DFT results

Task: estimate the HSE06+D3 result for lithium iodide (space group P-3m1) (remark: without LO-TO splitting).
Answer: highest optical phonon frequency at Γ 289 1/cm
In experiments on LiI (Fm-3m), the highest zone-centre phonon is 144 cm⁻¹ (film, far-infrared transmission).

Q: What does vdW-DF2 give for SrMgTiPt2 (space group I-4m2) (remark: without LO-TO splitting)?
A: The highest optical phonon frequency at Γ is 283 1/cm.